tetragonal LaLuAl2O6 (space group I-42m) by GGA-PBE => ΔEf -3.25 eV per atom
ThCu2Si2 (space group P4/nmm) by r2SCAN+SOC => ΔEf -0.56 eV per atom
rhombohedral Ca2N (space group R-3m) by r2SCAN+D3(BJ) (remark: doubtful: it includes the strain energy of another functional's geometry) => ΔEf -0.94 eV per atom
hexagonal TiC (space group P63mc) by MS2 (remark: doubtful: it includes the strain energy of another functional's geometry) => ΔEf -0.34 eV per atom; vs measured: TiC (Fm-3m): formation enthalpy = -184.5 kJ/mol (298 K)
cubic BiTe (space group F-43m) by PBE+D3(BJ) => ΔEf 0.31 eV per atom; vs measured: BiTe (P-3m1): formation enthalpy = -34 kJ/mol, or -0.1762 eV/atom (298 K, EMF of concentration cells)
tetragonal Sr2ZrSnO6 (space group P4/mmm) by RPBE (remark: doubtful: it includes the strain energy of another functional's geometry) => ΔEf -2.63 eV per atom
TiSnS (space group P3m1) by GGA-PBEsol => ΔEf -0.77 eV per atom
tetragonal LiSi2 (space group I4/mcm) by PET-OMat-S (machine-learned potential) => ΔEf 0.29 eV per atom
Sn8SiC (space group Imm2) by LDA => ΔEf 0.41 eV per atom
CsCl-type NiAl by GGA-PBE => ΔEf -0.66 eV per atom; vs measured: formation enthalpy = -117 kJ/mol
hexagonal La2GeMoN4 (space group P-6m2) by LAK => ΔEf -0.37 eV per atom
C15 ZrFe2 (space group Fd-3m) by GGA-PBEsol => ΔEf -0.31 eV per atom; vs measured: formation enthalpy = -0.259 eV per atom (give or take 0.021, at 298 K, from a review of thermodynamic studies)